Formula, Symmetry, Case, Theory, Remark, Result, lab value
SnSeTe, P3m1, -, GGA-PBE, -, mean density of states in a window of roughly ±0.2 eV centred on EF 0.499 states/eV per atom; average vF 7.006 10⁵ m/s, -
InGaSSe, R3m, "two-dimensional (2D) nanosheet, 1 ML", PET-OMat-S+D3(BJ) (machine-learned potential), -, energy of cleavage 0.30 J/m^2, -
MgGe3O4, Amm2, -, DFT-LDA, -, electron effective mass 0.38 m₀, -
BP, P63/mmc, "sheet, 2 layers", rev-vdW-DF2, -, electron affinity χ 4.93 eV, -
Al3GaP4, P-43m, -, HSE06@PBE, -, theoretical electronic band gap 2.31 eV, -
Hf3ZrPt4Ge4, P-43m, -, r²SCAN, doubtful: it includes the strain energy of another functional's geometry, mixing energy relative to ZrPtGe and HfPtGe in the F-43m structure -0.206 meV per atom, -
KNbO3, R-3, -, GGA-PBE, -, volume 15.7 A^3/atom, KNbO3 (P4mm): volume = 12.98 Å³/atom (diffraction)
NbMoSe3Te, P3m1, -, r²SCAN+rVV10, -, a-axis length 3.445 Å; c-axis lattice parameter 13.22 Å, -
Al6As5P, Cm, -, PET-OMat-S (machine-learned potential), -, ΔEf -0.50 eV atom⁻¹, -
Au5Sb, R32, "substitutional Cd on the Sb site, substitution level 1/4", GGA-PBEsol, -, a-axis length 5.079 Å; c-axis lattice parameter 14.40 Å; average of the 12 shortest interatomic distances from the doping site 2.912 Å; relative change in volume per atom -1.442 %, -
W4As4IBr3, Pm, -, rev-vdW-DF2, -, mean density of states in a window of roughly ±0.4 eV centred on EF 0.474 states/eV per atom; mixing energy relative to WAsI and WAsBr in the Pm structure 7.645 meV per atom, -
α-Si3N4, -, -, WC, doubtful: it includes the strain energy of another functional's geometry, ΔEf -1.22 eV atom⁻¹, "formation enthalpy = -828.9 kJ/mol, or -1.227 eV/atom (α)"
ZnS, Cm, "substitutional Cd on the Zn site (site 3 of 6), substitution level 1/18", GGA-PBE, -, a-axis length 6.699 Å; unit-cell edge length b 3.867 Å; c-axis lattice parameter 19.11 Å; average of the 4 shortest interatomic distances from the doping site 2.526 Å; relative change in volume per atom 1.399 %, -
Mo2S3Se, Pmn2_1, -, DFT-LDA, doubtful: it includes the strain energy of another functional's geometry, ΔEf -1.01 eV atom⁻¹, -
BiSbSe2Te, R3m, "two-dimensional (2D) nanosheet, 1 ML", HSE, doubtful, electron affinity χ 4.55 eV, -
AuBr, P4_2/ncm, "two-dimensional (2D) nanosheet, N = 2 layers", PBE0@PBE, -, theoretical Eg (direct) 3.378 eV, -
Nb, Im-3m, "(001) surface, 16.5 Å film", r²SCAN, doubtful: it includes the strain energy of another functional's geometry, specific surface energy 2.43 J/m^2, "Nb (Im-3m): mean surface energy = 2.1 J/m² (high temperature, near melting point)"
3R-ZrCl2, R3m, -, DFT-LDA, doubtful: it includes the strain energy of another functional's geometry, ΔEf -2.08 eV atom⁻¹, ZrCl2 (phase not stated): formation enthalpy = -124 kcal/mol
In3Se2S, Cm, -, PET-OMat-S+D3(BJ) (machine-learned potential), -, volume 28.3 A^3/atom, -
PbSiC2, P-4m2, -, r²SCAN, -, theoretical max. energy gap near EF 1.173 eV; theoretical E_gap (HOMO-LUMO) 1.173 eV, -
Mn2FeSi, Fm-3m, "neutral missing Si atom, supercell of 32 atoms", GGA-PBEsol, not the ground state, mean density of states in a window of roughly ±0.4 eV centred on EF 1.042 states/eV per atom; DOS spin polarization near EF 8.30 %; total magnetic moment per cell 21.79 μB; maximum spin magnetic moment on a single atom 1.942 μB, -
TiCo3, -, "(111)-oriented film, ca. 8 Å thick, outermost cobalt exchanged for platinum", DFT-LDA, -, vacuum work function 5.64 eV, -
HfZr2TiO8, Cmm2, "neutral missing O atom (site 4 of 4), 24-site supercell, all Δμ = 0 relative to the elemental phases", GGA-PBE, doubtful: it includes the strain energy of another functional's geometry, defect formation energy 6.35 eV, -
HfTiO4, P2_12_12, -, GGA-PBEsol, -, ΔEf -3.38 eV atom⁻¹, "HfTiO4 (orthorhombic alpha-PbO2 type, disordered, Pbcn): formation enthalpy = -2034 kJ/mol (powder, 298 K, oxide-melt solution calorimetry with tabulated oxide enthalpies)"